First-principles data

formula  symmetry  case  method  remark  result  experimental value
Ga3Te2Se  C2/m  -  r2SCAN+D3(BJ)  -  a-axis length 17.57 Å; unit cell dimension b 3.984 Å; lattice parameter c 10.27 Å; D_calc 5.210 g/cc; average nearest-neighbour interatomic distance 2.503 Å; β angle of the conventional unit cell 105.5 degrees  -
Al2In3GaN6  Cm  -  PET-MAD-S 1.6 (machine-learned potential)  -  bulk modulus K 170 GPa  -
CsPbBr2Cl  P4/mmm  -  PBEsol+D3(BJ)  doubtful: it includes the strain energy of another functional's geometry  ΔE_mix vs. Pm-3m CsPbBr3 and Pm-3m CsPbCl3 0.792 meV per atom  -
B2O3  R-3c  two-dimensional crystal, 2 layers thick  r2SCAN+rVV10  -  average nearest-neighbour interatomic distance 1.367 Å; out-of-plane distance between the outermost atoms 3.031 Å; average spacing between adjacent layers 3.012 Å  -
RbNaClI  P4mm  (110) slab, 6.5 Å thick film  DFT (PBE)  -  ionization potential 5.9 eV  -
KO3Cl phase II  R3m  -  GW (G0W0@PBE)  -  calculated bandgap 8.5 eV  KO3Cl (P21/m): band gap = 8.0 eV (reflection and photoemission yield spectra)
wurtzite ZnS  -  (10-10) slab, 13.3 Å thick film  DFT (PBEsol)  doubtful: it includes the strain energy of another functional's geometry  surface energy γ 0.5 J/m²  -
β-BeO  -  (001) slab, 8.1 Å thick film  HSEsol  -  ionization potential 8.3 eV  -
InGaS2  P-3m1  two-dimensional crystal, 2 layers thick  PBE+D3(BJ)  doubtful  ionization potential 6.3 eV  -
Sc2SeTe2  R-3m  sheet, 2 layers  optB86b-vdW  -  cleavage energy 0.4 J/m²  -
Ir2PtNiSi4  Pm  Al substituting for Si (site 2 of 4), 1 in 16  DFT (r2SCAN)  -  average DOS within approximately ±0.4 eV of the Fermi level 0.224 states/eV per atom  -
Au2In3Sn  R3m  (11-20) slab, 9.3 Å thick film  DFT (PBEsol)  doubtful  average DOS within approximately ±0.2 eV of the Fermi level 0.468 states/eV per atom  -
Rb2Sb2Al2O7  P-3m1  -  SevenNet-0 (machine-learned potential)  -  volume per atom 19 Å³ per atom  -
Ge3Si3N8  R3  neutral Ge vacancy, 28-atom cell  DFT (PBE)  -  total spin moment ms of the cell 4 μ_B; max. atomic spin moment ms 0.268 μ_B  -
Ge4H  -  two-dimensional crystal, F substitution at the outermost H sites  DFT (PBE)  doubtful: the gap is so narrow that the bands may be crossed or inverted  calculated direct gap Eg,dir 0.019 eV  -
YNbO4  P21  (100) slab, 5.1 Å thick film  DFT (PBE)  -  ionization potential 6.8 eV  -
SnGeSiN4  P21/m  B substituting for Ge, 25% B  r2SCAN+rVV10  -  total spin moment ms of the cell 1 μ_B; max. atomic spin moment ms 0.329 μ_B  -
fluorite-type NiSi2  -  (111) slab, 18.7 Å thick film  DFT (PBEsol)  -  surface energy γ 1.2 J/m²  -
Al12P9SbAs2  Cm  -  SevenNet-0 (machine-learned potential)  -  volume per atom 22 Å³ per atom  -
Al2CS  Cm  neutral Al vacancy (4-fold site), under -1.6% of biaxial strain in the (11-20) plane (on the ordered crystal's own axes), 32-atom cell, from the pure elements  SevenNet-l3i5+D3(BJ) (machine-learned potential)  -  E_f 4.3 eV  -
C  -  substitutional B in a sheet, 5.56% B substitution  DFT (PBE)  doubtful: the moment doesn't fit the electron count, so bands are partly filled on this k-mesh  total spin moment ms of the cell 0.556 μ_B; max. atomic spin moment ms 0.030 μ_B  -
AgCuO  P4322  -  DFT (PBEsol)  -  a-axis length 4.398 Å; lattice parameter c 9.298 Å; D_calc 6.923 g/cc; average nearest-neighbour interatomic distance 1.898 Å; separation of the closest pair of atoms 1.806 Å  -
Ti6TaVC4  Cm  W substituting for Ti (site 4 of 4), 1 in 12  DFT (r2SCAN)  -  ΔE_sub 1.1 eV  -
Ga2SeS  R3m  two-dimensional crystal, 2 layers thick  HSE06@PBE  -  calculated direct gap Eg,dir 2.551 eV  -